First-principles data

| Compound | Space group | System | Functional | Result | measured |
|---|---|---|---|---|---|
| VAgCs₂S₄ | Fddd, No. 70 | - | HSE06 | calculated band gap 2.4 eV | - |
| FeLu₂Li₂O₅ | P2₁/m, No. 11 | - | r2SCAN+U | enthalpy of formation -2.9 eV atom⁻¹ | - |
| LiAlTe2 | P-4m2 | - | r2SCAN+rVV10 | volume 29 Å^3/atom | - |
| HfLi₂Cs₂Te₄ | C222, No. 21 | gap: HSE06, wavelength: 589, thickness: 500 | r2SCAN+rVV10 with independent particles and HSE06's gap | independent-particle electronic dielectric constant 4.96 | - |
| Ag₃KCs₂P₂ | R-3m, No. 166 | - | DD-RSH-CAM with spin-orbit coupling | calculated band gap 2.5 eV | - |
| monoclinic CdO₂H₂ | - | - | r2SCAN+D4 | enthalpy of formation -1.2 eV atom⁻¹ | CdO2H2 (hexagonal, P-3m1): formation enthalpy = -560.7 kJ/mol, or -1.162 eV/atom (298 K) |
| Pd₃Fe | P6₃/mmc, No. 194 | - | r2SCAN | enthalpy of formation -0.2 eV atom⁻¹ | Pd3Fe (Pm-3m): formation enthalpy = -63.99 kJ/mol (high-temperature direct synthesis calorimetry) |
| Ir₂UThGe₄ | Immm, No. 71 | - | PBE | enthalpy of formation -0.6 eV atom⁻¹ | - |
| Lu₃CsF₁₀ | P-6m2, No. 187 | - | r2SCAN | enthalpy of formation -4.2 eV atom⁻¹ | - |
| scheelite-type NaTcO4 | I41/a | - | r2SCAN | rigidity modulus 15.9 GPa; Young modulus 41 GPa | - |
| RhTeBr | P3m1, No. 156 | - | HSE06 | calculated direct band gap 2.04 eV | - |
| Si₂O₃Br₂ | I4₁, No. 80 | - | r2SCAN | magnetic moment per atom 0.0 Bohr magnetons per atom | - |